Calculated properties

monoclinic VMoCr2C2 (#6) was studied in r2SCAN, where its density ρ equals 7.159 g/cm^3, its average nearest-neighbor distance ⟨d_NN⟩ equals 1.984 angstrom, its cell parameter a equals 4.455 angstrom, its cell length b equals 2.879 angstrom, its c lattice constant equals 4.977 angstrom and its lattice parameter β (conventional cell) equals 92.93 degrees.
Within HSE06+D3, monoclinic LiTlBr2Cl2 (#8) is found to have a cell parameter a of 13.88 angstrom, a cell length b of 3.981 angstrom, a c lattice constant of 6.547 angstrom, a density ρ of 4.544 g/cm^3, an average nearest-neighbor distance ⟨d_NN⟩ of 2.552 angstrom and a lattice parameter β (conventional cell) of 116.7 degrees.
Nb2O5 (Pmma) was studied in r2SCAN+rVV10, where its electron band mass equals 0.55 m_e. Experiment gives Nb2O5 (α) an electron mass of 4 m_e (oxygen-deficient, n-type, Seebeck effect).
hexagonal OsN3O3Br (#186) was studied in rVV10, where its stiffness matrix element C11 equals 20.98 GPa, its stiffness matrix element C12 equals 8.29 GPa, its stiffness matrix element C13 equals 5.49 GPa, its stiffness matrix element C33 equals 30.28 GPa and its stiffness matrix element C44 equals -0.48 GPa.
tetragonal BaSe2Te (#113) was studied in PBEsol (remark: doubtful), where its orientationally averaged effective hole mass (harmonic average) equals 0.382 m_e.
Within PBEsol, NpSn3 (Pm-3m) (+3% biaxial strain in the (001) plane) is found to have an atomic volume of 24.5 Å³/atom. Experimentally, unstrained NpSn3 (Pm-3m) has a volume of 24.77 Å³/atom (diffraction).
Within rev-vdW-DF2, trigonal ordered In0.875Ga0.125Se0.5S0.5 (#156) (-0.75% uniaxial strain along [0001]) is found to have an atomic volume of 27.6 Å³/atom.
monoclinic GeIBr2 (#12) was studied in GLLB-SC, where its orientationally averaged effective hole mass (harmonic average) equals 2.288 m_e.